Simulation summary

We ran HSEsol on monoclinic calcium metavanadate (CaV2O6) [C2/m, monoclinic] and found that its volume is 14.4 A^3/atom.
When tetragonal europium(II) tungstate (EuWO4) [I41/a, tetragonal] is calculated with r2SCANh, the computed E_g^dir is 1.21 eV.
When AlB2-type tantalum diboride [P6/mmm, hexagonal] is calculated with r2SCAN+rVV10, corrected for spin-orbit coupling, the E_form is -0.69 eV atom⁻¹. As measured, TaB2 (P6/mmm) has a formation enthalpy of -209.2 kJ/mol (298 K).
When C54 TiSi2 [Fddd] is calculated with r2SCAN+rVV10, the shear modulus of a randomly oriented polycrystal is 124 GPa, the E_iso is 292 GPa, the isotropic transverse contraction ratio is 0.179, the elastic stiffness constant C11 is 345 GPa, the elastic stiffness constant C12 is 23.0 GPa and the elastic stiffness constant C13 is 87.6 GPa. Experimentally, it has a shear modulus of 116.9 GPa (single crystal, Hill average of Nakamura's measured elastic constants), a Young's modulus of 278.1 GPa (single crystal, Hill average of Nakamura's measured elastic constants) and a Poisson's ratio of 0.24.
We ran G₀W₀@r2SCAN on orthorhombic silicon diselenide (on the r2SCAN+rVV10 structure) and found that its computed E_g^dir is 3.71 eV.
When cubic DyNiSb [F-43m, cubic] is calculated with DFT (PBEsol), the volume is 20.4 A^3/atom. In the lab, DyNiSb (F-43m) shows a volume of 20.92 Å³/atom (diffraction).
When X2-Y2SiO5 [C2/c] (on the r2SCAN structure) is calculated with r2SCAN with independent particles and G0W0's gap, where absorption reaches 1 per μm, the computed optical band gap is 7.47 eV. In experiments on it, the optical gap is 6.69 eV (8 K).
When gamma-CuI [F-43m] is calculated with LAK, the E_form is -0.26 eV atom⁻¹. In the lab, it shows a formation enthalpy of -67.8 kJ/mol (298.15 K).
When hexagonal terbium indate (TbInO3) [P63cm, hexagonal] is calculated with optB86b-vdW (remark: 4f levels left out), the computed band gap is 2.08 eV.
We ran revPBE+D3 on beta-ferrous sulfate (remark: D3 may have made this false; in its own antiferromagnetic order) and found that its total magnetic moment per atom is 0.00 μB per atom.
We ran HSEsol on orthorhombic LuNi [Pnma, orthorhombic] and found that its unit-cell parameter a is 6.745 Å, its b lattice parameter is 4.063 Å and its lattice parameter c is 5.300 Å.
We ran vdW-DF-cx on tetragonal silver indium telluride (AgInTe2) [I-42d, tetragonal] and found that its volume is 33.4 A^3/atom. In experiments on AgInTe2 (I-42d), the volume is 33.02 Å³/atom (diffraction).
We ran PBE+D3 on thenardite (sodium sulfate) [Fddd, orthorhombic] and found that its computed band gap is 5.19 eV.
When Cs2Ag2TiS4 [P42/mcm] (on the r2SCAN+rVV10 structure) is calculated with hybrid DFT (HSE06), the computed E_g^dir is 2.88 eV.
We ran HSEsol on Cr2(SO4)3 [R-3] and found that its spin magnetic moment μ_S on the chromium atom is 2.41 μB.
We ran HSEsol on orthorhombic calcium silicon nitride and found that its computed E_g^dir is 4.78 eV. When CaSiN2 (Pbca) is measured, the optical gap is 4.5 eV (at an unstated temperature, by diffuse reflectance).
When monoclinic AgIn3K2Se6 [C2/c, monoclinic] is calculated with BLYP, the volume is 34.0 A^3/atom. Experiment gives AgIn3K2Se6 (C2/c) a volume of 29.69 Å³/atom (293 K, diffraction).
We ran vdW-DF2 on B1 cesium hydride and found that its unit-cell parameter a is 6.453 Å. Experiment gives it a = 6.38 Å (NaCl type (B1)).
When MoPt [Pmma] is calculated with r2SCAN+D4, the unit-cell parameter a is 4.467 Å, the b lattice parameter is 2.723 Å and the lattice parameter c is 4.939 Å. In experiments on it, a = 4.475, b = 2.729, c = 4.914 Å (on the paper's own axes).
We ran HISS on trigonal CaP2Zn2 [P-3m1, trigonal] (on the r2SCAN structure) and found that its computed band gap is 1.81 eV.
We ran vdW-DF2 on CrB-type NiZr and found that its unit-cell parameter a is 3.389 Å, its b lattice parameter is 10.160 Å and its lattice parameter c is 4.146 Å. Experimentally, it has a = 3.262, b = 9.972, c = 4.103 Å (orthorhombic Cmcm, 300 K, powder XRD, on the paper's own axes).
We ran an optimally tuned hybrid with spin-orbit coupling on Ruddlesden-Popper Ba3S7Zr2 [P42/mnm, tetragonal] (on the r2SCAN+rVV10 structure) and found that its computed band gap is 1.92 eV. Experimentally, it has a band gap of 1.28 eV (single crystal, 295 K, photoluminescence peak).
When orthorhombic cesium tetrachlorocuprate (Cs2CuCl4) [Pnma, orthorhombic] is calculated with optB88-vdW, the E_form is -1.64 eV atom⁻¹.
We ran RPBE on zinc-blende ZnTe and found that its longitudinal acoustic velocity (v_L) is 3.56 km s⁻¹, its transverse sound speed c_T is 2.02 km s⁻¹ and its Debye temp. is 212 K. As measured, ZnTe (F-43m) has a longitudinal speed of sound of 3.8 km/s (298 K) and a Debye temperature of 225.3 K (from elastic constants, ultrasonic elastic constants at low temperature).